Calculated properties

| formula | space group | case | functional | volume [Å³ per atom] | experimental value |
|---|---|---|---|---|---|
| PtCu5Al2 | R-3m | at 4 GPa | PET-OMAD-S (machine-learned potential) | 12.2 | - |
| AuCuSn2 | P-3m1 | +0.75% uniaxial strain along [1-100] | GGA-PBE | 21.5 | - |
| cubic potassium hexachlorotellurate | Fm-3m, no. 225 | - | revPBE+SOC | 35.0 | volume 28.96 Å³/atom (diffraction) |
| BaS6SrTi2 | P-6m2, no. 187 | - | GGA-PBEsol | 21.4 | - |